Computed values

Compound & Symmetry & Theory & Volume [A^3/atom] & expt. \\
\hline
C15 ZrZn2 & Fd-3m & revPBE & 17.2 & volume 16.86 Å³/atom (diffraction) \\
BiCuOSe (bismuth copper oxyselenide) & P4/nmm & PBE0 & 17.3 & - \\
GaNb4S8 & F-43m & r2SCAN+rVV10 & 19.2 & volume 19.14 Å³/atom (293 K, diffraction) \\
orthorhombic cadmium stannate & - & PBE & 13.2 & volume 12.51 Å³/atom (diffraction) \\
Zn₂MoO₄(SeO₃) & P2₁ & vdW-DF-cx & 13.8 & volume 13.87 Å³/atom (293 K, diffraction) \\
La₂ZrS₅ & Pnma & LAK & 23.2 & volume 21.71 Å³/atom (100 K, diffraction) \\
Ca5(PO4)3F & P63/m & LAK & 12.5 & volume 12.52 Å³/atom (diffraction) \\
Li₂EuGeS₄ & I-42m & PBE & 20.8 & - \\
L12 ZrRh₃ & - & r2SCAN+rVV10 & 15.0 & volume 15.06 Å³/atom (diffraction) \\
Heusler Rh2CuSn & Fm-3m & MACE-MPA-0 (a learned potential that was trained on PBE), at its own relaxed structure and not DFT's & 15.1 & volume 14.51 Å³/atom (diffraction) \\
CrF₂ (chromium(II) fluoride) & P2₁/c & HSEsol & 12.8 & volume 12.96 Å³/atom (diffraction) \\
tetradymite-type Sb₂Te₂Se & - & optB86b-vdW & 30.8 & volume 30.32 Å³/atom (302 K, diffraction) \\
orthorhombic SiP & Cmc21 & revPBE+D3 & 18.7 & volume 20.64 Å³/atom (293 K, diffraction) \\
rhombohedral perovskite cesium germanium bromide & - & PBEsol & 33.8 & - \\
Sr₂Co₂O₅ & Ima2 & PBE & 13.3 & volume 13.36 Å³/atom (diffraction) \\
Cs3As & P63cm & rev-vdW-DF2 & 46.3 & volume 46.77 Å³/atom (293 K, diffraction) \\